DFT results

## Ca2Nb3Ge4 in P2_1/c, monoclinic
r2SCAN results
mean atomic volume: 19.2 Å³ per atom

## Fe3Ga4(1 1 0) surface in C2/m, monoclinic
r2SCAN results
surface energy γ: 1.52 J/m^2

## BiTe2(01-11) surface in P-3m1, trigonal
rev-vdW-DF2 results
workfunction: 4.62 eV

## InGaAs2 in Pmc2_1, orthorhombic
r2SCAN+rVV10 results
B_0: 66 GPa

## TiV5W3Ag in Cmme, orthorhombic
r2SCAN results
enthalpy of formation: -0.01 eV/atom

## Y4Te3S3 in R3m, rhombohedral
HSE06+D3 results
mean atomic volume: 27.3 Å³ per atom

## CsSi3BP4 in P2_1/m, monoclinic
vdW-DF-cx results
enthalpy of formation: -0.32 eV/atom

## K5Ba3Bi4Hf4O24 in P-43m, neutral O vacancy, O-rich
LDA results
E_f: 0.75 eV

## Ru5ZnAl6(1 0 0) surface in Immm, orthorhombic
RPBE results
E_ad of H using RPBE: -0.46 eV
E_ad of S using RPBE: -1.59 eV
RPBE adsorption energy difference E_ads(H) − E_ads(S): 1.13 eV

## VSeS in Imma
r2SCAN results
mean atomic volume: 19.4 Å³ per atom

## MgZnSe2 in P-4m2, tetragonal
r2SCAN results
enthalpy of formation: -1.15 eV/atom

## Tl2Sc4N3 in P-3m1
r2SCAN results
mean atomic volume: 15.5 Å³ per atom

## Mg9Zn2As4Te5 in R-3m, rhombohedral
HSE06 results
theoretical band gap: 1.40 eV

## MgPdS in F-43m, cubic
HSE06 results
theoretical band gap: 0.00 eV

## ZrWGe4(11-22) surface in P6_422, hexagonal
r2SCAN results
workfunction: 4.21 eV

## RePt8 in I4/mmm, tetragonal
r2SCAN results
density: 21.21 g/cm³
cohesion energy: 5.94 eV/atom
DOS at the Fermi level: 1.133 per eV per atom

## Nb2O4(CO3) in P-1, triclinic
r2SCAN results
enthalpy of formation: -2.41 eV/atom

## CdRh2S4 in Fd-3m
HSE06 results
theoretical minimum direct energy gap: 2.13 eV
theoretical E_g (with SOC): 1.96 eV

## Ag2Cd2InV3O12(1 0 0) surface in Cc, monoclinic
r2SCAN results
remark: may be polar
surface energy γ: 0.72 J/m^2

## V3Pd in P4/nmm, (001) surface, sites: 1
RPA, on RPBE's structures results
adsorption energy ΔE_ads of H at the random-phase approximation (RPA) level: -0.04 eV

## Ta7Te4Se9 in R3, rhombohedral
r2SCAN+rVV10 results
magnetic moment: 0.00 μB per atom

## Sn(PO4)F in P4/n
r2SCAN results
density: 4.67 g/cm³
E_compound − E_competing phases: -6 meV per atom
cohesion energy: 4.99 eV/atom

## PbTb2I2 in P-3m1
DD-r2SCANH results
remark: 4f levels left out
theoretical band gap: 0.39 eV

## La2LuGa4AlO12 in I4_1/acd, tetragonal
r2SCAN results
B_0: 169 GPa

## Sr2Nb2SiO7 in Pca2_1, orthorhombic, H_i defect
the study of a defect (r2SCAN, against HSE06's band edges) results
ΔH_f of the defect at E_F = E_VBM + E_g/2 in its most favorable growth limit: 0.15 eV

## Rh2NbIn(1 1 2) surface in I4/mmm, tetragonal
RPBE results
E_ad of H using RPBE: -0.42 eV

## Ni2Pt4Si3 in I4/mmm, (001) surface
the study of adsorption in HSE06 (starting from r2SCAN's structures) results
E_ads(H) from HSE06: -0.43 eV
E_ads(S) from HSE06: -0.28 eV
HSE06 adsorption energy of H relative to that of S: -0.16 eV

## NaLa2AuO6 in P2_1/c, monoclinic
HSEsol results
mean atomic volume: 13.2 Å³ per atom

## In2W2O7 in P2_1/c, monoclinic
r2SCAN results
B_0: 48 GPa

## Ru2PtGa3 in Cmmm, (131) surface, sites: 2
RPA, on RPBE's structures results
RPA adsorption energy of CO: -1.88 eV

## TiMnSi2 in Pbam, (110) surface
r2SCAN results
surface energy γ: 1.85 J/m^2

## calcio-olivine (dicalcium silicate), site: Ca2
an estimate of Ce³⁺'s light (PBEsol ΔSCF and a learned potential's force constants, scaled to measurement) results
estimated photon energy of 5d → 4f emission from trivalent cerium: 3.04 eV